First-principles data

* CdSiMoO<sub>6</sub> in P312, uniaxial strain ∥ [1-100]: +1.2%: BLYP mean atomic volume 12.1 Å³/atom
* SiPb in I-4m2: DFT (r2SCAN) mean atomic volume 24.2 Å³/atom
* MnFePd3Ni3 in Pmmm: CHGNet 0.3.0 (machine-learned potential) mean atomic volume 13.1 Å³/atom
* AlNiCo in Cm: PET-OMat-S (machine-learned potential) mean atomic volume 11.6 Å³/atom
* PbV<sub>3</sub> in P6<sub>3</sub>/mmc, (0001)-plane biaxial strain: -1%: DFT (PBEsol) mean atomic volume 15.5 Å³/atom [experiment: unstrained PbV3 (Pm-3n): volume = 15.04 Å³/atom (diffraction)]
* ordered Mg<sub>0.5</sub>Zn<sub>0.5</sub>O in Pmc2<sub>1</sub>: DFT (PBEsol) mean atomic volume 11.9 Å³/atom
* ZnMnO<sub>2</sub> in P3m1, uniaxial strain ∥ [1-100]: -0.8%: rigid-ion Morse (force field) (remark: not the ground state) mean atomic volume 12.7 Å³/atom
* NbLuO<sub>4</sub> in P-4m2, at 5 gigapascals: PET-MAD-S 1.6 (machine-learned potential) mean atomic volume 10.8 Å³/atom